Computed values

We ran PW91 on PdSi [Pm-3m] and found that its aggregate compressional wave velocity V$_P$ is 4.633 km s⁻¹, its transverse elastic wave velocity in the polycrystal is 1.632 km s⁻¹ and its elastic Debye temperature θ$_D$ is 225.7 K.
When RuO$_2$ [No. 205] is calculated with SevenNet-0 (machine-learned potential), the aggregate compressional wave velocity V$_P$ is 7.126 km s⁻¹, the transverse elastic wave velocity in the polycrystal is 3.311 km s⁻¹ and the elastic Debye temperature θ$_D$ is 518.9 K. Experiment gives RuO2 (P42/mnm) a Debye temperature of 569 K (single crystal, calorimetric, T^3 term of specific heat).
When Cu is calculated with DFT (PBE) (remark: doubtful), the aggregate compressional wave velocity V$_P$ is 4.893 km s⁻¹, the transverse elastic wave velocity in the polycrystal is 2.428 km s⁻¹ and the elastic Debye temperature θ$_D$ is 355.1 K. Experiment gives Cu (Fm-3m) a longitudinal speed of sound of 4.76 km/s (polycrystal, 295 K), a transverse speed of sound of 2260 m/s (mean value) and a Debye temperature of 343 K (compiled low-temperature limit).
We ran PBE+rVV10L on Ge (under 1.5 GPa) and found that its aggregate compressional wave velocity V$_P$ is 4.977 km s⁻¹, its transverse elastic wave velocity in the polycrystal is 2.934 km s⁻¹ and its elastic Debye temperature θ$_D$ is 338.5 K. In the lab, Ge (Fd-3m) at ambient pressure shows a longitudinal speed of sound of 5.18 km/s (293 K) and a Debye temperature of 374 K. In the lab, Ge (cubic, Fd-3m) at ambient pressure shows a transverse speed of sound of 3.207 km/s (0 K).